Calculated properties

1. L12 MnPt3 (space group Pm-3m): DFT (PBE) V/N 15.1 A^3/atom [experimental value: volume 14.83 Å³/atom (diffraction)]
2. L11 CoPt: MEAM (force field) V/N 13.6 A^3/atom [experimental value: CoPt (P4/mmm): volume 13.34 Å³/atom (diffraction)]
3. HfZr2TiO8 (space group P-42m), at a pressure of 10 GPa: PBE+U V/N 10.6 A^3/atom
4. luzonite-type InGa3As4, (001) biaxial strain, ε = +2.4%: GFN1-xTB (tight binding) V/N 24.7 A^3/atom
5. rock salt SnSe: PET-MAD-S 1.6 (machine-learned potential) V/N 27.4 A^3/atom [experimental value: volume 27.27 Å³/atom (diffraction)]
6. Ni3Ag3Sn2 (space group Pmm2), +0.8% uniaxial strain along [001]: DFT (PBE) V/N 16.2 A^3/atom
7. ZrMoTe4 (space group P-6m2): rev-vdW-DF2 V/N 27.8 A^3/atom
8. Al2NP (space group P-4m2), (110) biaxial strain, ε = +0.8%: DFT (PBE) V/N 15.2 A^3/atom
9. ScAlN2 (space group R-3m): PET-MAD-S 1.6 (machine-learned potential) V/N 9.7 A^3/atom
10. CuGeAl2Se5 (space group P3m1): rev-vdW-DF2 V/N 20.5 A^3/atom
11. Cu2S (space group Pn-3m): revPBE V/N 21.2 A^3/atom [experimental value: Cu2S (P43212): volume 15.02 Å³/atom (diffraction)]
12. Ga6AsSb5 (space group Cm): DFT-LDA V/N 26.8 A^3/atom
13. Ag5LiF6 (space group P-3m1), (0001) biaxial strain, ε = -1%: DFT (PBE) V/N 13.7 A^3/atom
14. Sn2GeSi3N8 (space group Pm), (001) biaxial strain, ε = +2.4%: SevenNet-l3i5 (machine-learned potential) V/N 13.3 A^3/atom
15. BaSi6N8 (space group Imm2), (100) biaxial strain, ε = -0.5%: DFT (PBE) V/N 12.1 A^3/atom
16. NaAgSe (space group P4/nmm), (001) biaxial strain, ε = +1.5%: DFT (r2SCAN) V/N 22.0 A^3/atom
17. CO2 (space group P6222): DFT (PBE) V/N 8.3 A^3/atom [experimental value: CO2 (Pa-3): volume 14.82 Å³/atom (150 K, diffraction)]
18. Rb2Mg2SbBi (space group P4mm), +1% axial strain in the [001] direction: PET-MAD-S 1.6 (machine-learned potential) V/N 34.9 A^3/atom
19. chalcopyrite CuGaS2 (space group I-42d): DFT (PBEsol) V/N 18.6 A^3/atom [experimental value: volume 18.75 Å³/atom (diffraction)]
20. Ge2BiSb3Se8 (space group C222): DFT (PBEsol) V/N 25.7 A^3/atom
21. ScZr3Si4 (space group Imm2), (001) biaxial strain, ε = +2%: MACE-MPA-0 (machine-learned potential) V/N 18.2 A^3/atom
22. HfZr2Nb2N5 (space group R3m), at 12 GPa: DFT (PBE) V/N 11.0 A^3/atom
23. InAlBi2 (space group Amm2): DFT (r2SCAN) V/N 28.4 A^3/atom
24. PtNi3GeSi3 (space group Pm): PET-OMat-S (machine-learned potential) V/N 13.4 A^3/atom
25. SnPb8Si (space group Cm): PBEsol+D3(BJ) V/N 36.6 A^3/atom
26. Cd3SeTe2 (space group I-4m2), at a pressure of 1.5 GPa: bond-order (force field) V/N 30.7 A^3/atom
27. 14H-SiC: DFT (PBE) V/N 10.5 A^3/atom [experimental value: volume 10.35 Å³/atom (diffraction)]
28. CaCd2Sb2 (space group P-3m1): DFT (PBE) V/N 29.6 A^3/atom [experimental value: volume 28.44 Å³/atom (diffraction)]
29. Pb2ScNbO6 (space group Amm2): PET-OMAD-S+D3(BJ) (machine-learned potential) V/N 13.3 A^3/atom
30. ReVS2Se2 (space group P-6m2): PBE+D3(BJ) V/N 17.1 A^3/atom
31. orthorhombic PtSi, +2% axial strain in the [001] direction: DFT (PBEsol) V/N 15.0 A^3/atom [experimental value: unstrained PtSi (Pnma): volume 14.79 Å³/atom (diffraction)]
32. CaPbTi2O5S (space group Amm2), at a pressure of 2.5 GPa: r²SCAN+rVV10 V/N 14.2 A^3/atom